rhombohedral LAO in R$\bar{3}$c, No. 167, 8 GPa / DFT (PBEsol) / lowest optical-branch frequency at the BZ center (negative for an imaginary mode) 27.32 cm-1 / mean κ$_{lat}$ (T = 300 K) 9.918 W/(m·K) / κ$_L$ perpendicular to c at 300 K 9.234 W/(m·K) / lattice thermal conductivity parallel to c (300 K) 11.29 W/(m·K) / κ$_l$,avg (300 K, no isotope scattering) 9.930 W/(m·K) [experiment: LaAlO3 (R-3c) at ambient pressure: thermal conductivity 9 W/(m K) (295 K), thermal conductivity 11.5 W/(m K) (295 K, dc heated bar), thermal conductivity 0.32 W/(cm K) (single crystal, substrate at superconducting YBCO bolometer operating temperature)]
Ti$_2$AlC MAX phase in P6$_3$/mmc, No. 194, -1.5% biaxial strain parallel to (0001) / DFT (PBE) / average volume per atom 13.7 Å³/atom
indium(III) nitride, -1.6% biaxial strain parallel to (0001) / PET-OMat-S (machine-learned potential) / average volume per atom 15.8 Å³/atom [experiment: unstrained InN (P63mc): volume 15.39 Å³/atom (diffraction)]
wurtzite cadmium sulphide in P6$_3$mc, No. 186 / r2SCANh / theoretical direct band gap 2.291 eV [experiment: band gap 2.45 eV (wurtzite)]
Ba2SeO in P4/mmm / DFT (PBE) / theoretical band-gap energy 1.48 eV
TiWRuIr in P4mm, No. 99 / MACE-MPA-0 (machine-learned potential) / bulk modulus 217 GPa
T2-MgAl$_2$C$_2$ in P$\bar{3}$m1, No. 164, -1.6% biaxial strain parallel to (11$\bar{2}$0) / DFT (PBEsol) / Hill-averaged shear modulus G$_H$ 104.0 GPa / Young's modulus E in the Hill approximation 254.2 GPa / energy relative to the unstrained structure 5.856 meV per atom / ⟨σ$_∥$⟩ (tension positive) -5.090 GPa / Poisson's ratio (Voigt–Reuss–Hill average) 0.222
PdCuSn$_2$ in P$\bar{3}$m1, No. 164 / r2SCAN meta-GGA / average volume per atom 19.3 Å³/atom